{"formula": "monoclinic ordered Al₁.₅Ga₀.₅O₃", "sg": "#8", "case": "Zn-for-Ga substitution (Zn_Ga), 1/4 substitution", "lab value": "Al1.5Ga0.5O3 (alloy, R-3c): band gap = 7.88 eV (film, XPS energy-loss onset)", "xc": "PBEsol0", "calculated widest gap near the Fermi level [eV]": 4.881, "calculated gap between filled and empty levels [eV]": 0.913, "net spin moment of the cell [μB]": 1, "largest spin moment on one atom [μB]": 0.199}